DFT results

Within DD-PBE0, 2H-molybdenum ditelluride in P63/mmc (+1% biaxial strain in the (0001) plane) is found to have a computed energy gap of 0.96 eV. Measurements on unstrained MoTe2 (2H, P63/mmc) find a band gap of 1.0 eV (indirect, bulk).

B2PSb in R3m (+4.5% biaxial strain in the (11-20) plane) was studied in HSE, where its computed energy gap equals 0.59 eV.

Zr3Mo in Cmmm (on the lattice of Ta3Mo) was studied in MS-PBEl, where its computed energy gap equals 0.00 eV.

Hg4STe3 in P3m1 was studied in Hartree-Fock, where its computed energy gap equals 5.05 eV.

Within HSE, MgSe2Sn in P63mc (+1.6% uniaxial strain along [1-100]) is found to have a computed energy gap of 1.47 eV.

Within WC, Ag2GdSi2 in I4/mmm is found to have a computed energy gap of 0.00 eV.

Within rSCAN, H6HfK2 in P-62m (+1.5% biaxial strain in the (0001) plane, other dimensions held) is found to have a computed energy gap of 4.22 eV.

Al3Ni2 in Immm (-2% biaxial strain in the (100) plane) was studied in HSE (remark: doubtful: it relaxed to a cell whose proportions differ from the given one's by over 8%), where its computed energy gap equals 0.00 eV.

Ir3Si in P4/mmm was studied in HSE, where its computed energy gap equals 0.00 eV.

Within HSE, AsB6N5 in P31m is found to have a computed energy gap of 4.78 eV.

half-Heusler BiCoHf in F-43m was studied in HSE, where its computed energy gap equals 1.23 eV.

Within HSE, Al5P4Sb in I-4 (-4.5% biaxial strain in the (001) plane) is found to have a computed energy gap of 1.62 eV.

IrSSi in P21/c was studied in HSE, where its computed energy gap equals 1.85 eV.

Within optB86b-vdW, O6PbSrTe in P312 is found to have a computed energy gap of 1.67 eV.

Cs4CuAg3Po4 in I-42m was studied in HSE, where its computed energy gap equals 1.00 eV.

CdMgSTe in R3m was studied in DD-r2SCANH, where its computed energy gap equals 2.05 eV.

Within GW (G0W0 from HSE06), Ba4PbO5 in I4 (+1% biaxial strain in the (001) plane) is found to have a computed energy gap of 3.81 eV.

Pb2SSe in P-4m2 was studied in evGW@r2SCAN, where its computed energy gap equals 1.26 eV. Measurements on PbS0.5Se0.5 (alloy, Fm-3m) find a band gap of 0.33 eV (300 K).

GaInTe2 in P4/mmm was studied in HSE, where its computed energy gap equals 0.00 eV.

Rb2NaRhF6 in Fm-3m (on the lattice of K2NaRhF6) was studied in HSE06@PBE, where its computed energy gap equals 4.44 eV.

AuLaTe2 in C2/m was studied in LDA, where its computed energy gap equals 0.34 eV.

scandium monosulfide in P-6m2 (on the lattice of ScSe) was studied in r²SCAN, where its computed energy gap equals 0.00 eV. In the lab, unstrained ScS (Fm-3m) shows a band gap of 0 eV (metallic, no gap).

AlInN4Sc2 in R3m was studied in r2SCAN0, where its computed energy gap equals 3.05 eV.

CaMg2Pt2 in I4/mmm (on the lattice of CaMg2Au2) was studied in r²SCAN, where its computed energy gap equals 0.00 eV.